Calculated properties

Cd₂AsCl (P3m1), (112̄0) facet, 4.5 Å film by PET-MAD-S 1.6 (machine-learned potential) => surface energy 0.18 J m-2
CsCaBrCl₂ (P4/mmm) by LDA => mean atomic volume 30.9 Å³ per atom
ordered WS₁.₇₅Te₀.₂₅ (Cm) by WC => electron effective mass m* 0.53 m₀
ordered Sn₀.₂₅Ge₀.₇₅S (Pm), neutral vacancy on the S sublattice (site 1 of 4), 32-atom cell, from the pure elements by PET-OMAD-S (machine-learned potential) (remark: doubtful: it includes the strain energy of another functional's geometry) => ΔE_f 2.16 eV
Fe₄Co (I4/m), (110) facet, 8.9 Å film by GGA-PBEsol => avg. NN distance r_NN 2.397 angstrom, slab thickness d between the centres of the outermost atoms 7.834 angstrom, shortest interatomic distance 2.350 angstrom
Hf₃W₃Sb₂ (R32) by GGA-PBE => lattice constant a 7.511 angstrom, lattice constant c 9.271 angstrom, volumetric mass density 14.63 g/cc, avg. NN distance r_NN 2.736 angstrom, mean nearest-neighbour (NN) distance of antimony for a coordination number of 12 2.977 angstrom
L12 LaSn₃ (Pm3̄m), neutral vacancy on the La sublattice, 32-atom cell, La-rich by MACE-MPA-0 (machine-learned potential) => ΔE_f 2.76 eV
In2GaSb3 (I-4m2), Cd substituting for Ga, 1 in 5 by GGA-PBEsol => calculated energy of the lowest unoccupied state relative to the highest occupied state 0.000 eV
CoAl₂O₄ (Fd3̄m) by vdW-DF => calculated energy of the lowest unoccupied state relative to the highest occupied state 1.075 eV
MgCu₂ZrC₂ (P4/mmm), neutral vacancy on the Cu sublattice, 24-atom cell by GGA-PBEsol => near-Fermi-level density of states (DOS, window half-width ≈ 0.4 eV) 0.465 states/eV per atom
Ir₂Al₉ (P2₁/c) by GGA-PBE => mean atomic volume 16.4 Å³ per atom [measured: volume = 16.23 Å³/atom (diffraction)]
hcp Al, (112̄0) facet, 15.8 Å film by GGA-PBEsol (remark: doubtful: it includes the strain energy of another functional's geometry) => surface energy 1.12 J m-2 [measured: Al (Fm-3m): mean surface energy = 0.98 J/m²]
BaFe₂PbO₆ (P4/mmm), F on the O site (6-fold site), 16.7% F by LDA => near-Fermi-level density of states (DOS, window half-width ≈ 0.4 eV) 0.297 states/eV per atom, spin polarisation in the vicinity of the Fermi level -38.84 %, net μ_spin per cell 6.622 μ_B, maximum local spin moment 2.738 μ_B
MgTa₂O₆ (P4₂/mnm), (001) facet, 4.6 Å film by GGA-PBE => ionization potential (IP) 7.16 eV
LaCuCoGe₂ (I4̄m2), (100) facet, 4.1 Å film by GGA-PBEsol => avg. NN distance r_NN 2.380 angstrom, slab thickness d between the centres of the outermost atoms 2.988 angstrom, shortest interatomic distance 2.338 angstrom
Si9Ge3N16 (P1), neutral N vacancy (site 3 of 16), 28-atom cell by GGA-PBE => mean outward displacement of first-shell atoms from the defect site -0.036 angstrom, largest atomic shift in the host crystal 0.166 angstrom
α-quartz GeO₂ (P3₁21) by GGA-PBE => second-order elastic constant C44 33.23 GPa, Poisson's ratio from the Hill-averaged bulk and shear moduli 0.222, longitudinal sound velocity v_l (polycrystalline) 4.239 km/s, isotropic aggregate V_S 2.534 km/s, Debye temperature from elastic constants 343.1 K [measured: C44 = 38.6 GPa (single crystal, Brillouin scattering), longitudinal speed of sound = 4.1 km/s (α-quartz, polycrystal), transverse speed of sound = 2.55 km/s (α-quartz, polycrystal); GeO2 (amorphous): Poisson's ratio = 0.192, Debye temperature = 307 K (from elastic constants, sound velocities)]
ordered In₀.₅Ga₀.₅Sb (P3m1), (112̄0) facet, 6.7 Å film by GGA-PBE => electron affinity (EA) 4.22 eV
ordered Hf₀.₇₅Ti₀.₂₅O₂ (I4̄2m), neutral F at an interstitial site, 24-atom cell, from the pure elements by SCAN (remark: doubtful: it includes the strain energy of another functional's geometry) => ΔE_f 0.53 eV
GaAlSbP (Cm) by PBE+D3(BJ) => directional harmonic mean hole mass ⟨1/m_h*⟩⁻¹ 0.168 m₀
NiO (R-3m), Cr substituting for Ni, 1 in 14 by GGA-PBEsol (remark: doubtful: the moment doesn't fit the electron count, so bands are partly filled on this k-mesh) => net μ_spin per cell 1.767 μ_B, maximum local spin moment 2.753 μ_B
TiMoN (Imma) by optB88-vdW => near-Fermi-level density of states (DOS, window half-width ≈ 0.2 eV) 0.613 states/eV per atom
SnPtS₄ (C2/m) by PBE+D3(BJ) => mean layer spacing 5.407 angstrom
rutile VO2 (P42/mnm), (100) surface, 9.1 Å film by GGA-PBEsol => near-Fermi-level density of states (DOS, window half-width ≈ 0.2 eV) 0.415 states/eV per atom, spin polarisation in the vicinity of the Fermi level 87.23 %, maximum local spin moment 1.338 μ_B
IrPtSi₂ (P2₁/m), (010) facet, 7.1 Å film by MACE-MPA-0 (machine-learned potential) => surface energy 1.80 J m-2
ordered In₀.₅Al₀.₅As (P3m1), (112̄0) facet, 4.1 Å film by MS2 (remark: doubtful: it includes the strain energy of another functional's geometry) => surface energy 0.53 J m-2
MgAg₃ (I4/mmm), (100) facet, 4.1 Å film by r²SCAN => near-Fermi-level density of states (DOS, window half-width ≈ 0.2 eV) 0.364 states/eV per atom
CdInS₂Br (C2/m) by PET-MAD-S 1.6 (machine-learned potential) => E_f -0.88 eV atom⁻¹
Bi2Sb2S3Te3 (Cm), sheet, 1 layer by r2SCAN+D3(BJ) => calculated energy gap 1.17 eV
B₂AlAsSb₂ (P3m1), (112̄0) facet, 3.8 Å film by HSE06+D3(BJ) => electron affinity (EA) 3.78 eV
BiSb₃Se₂Te₄ (Cm), (010) facet, 6.3 Å film by GGA-PBE => electron affinity (EA) 4.28 eV
YScAlInN₄ (Pmm2) by HSE (remark: doubtful: it includes the strain energy of another functional's geometry) => enthalpy of mixing ΔH_mix from the Pmm2 end members YScIn₂N₄ and YScAl₂N₄ 23.30 meV/atom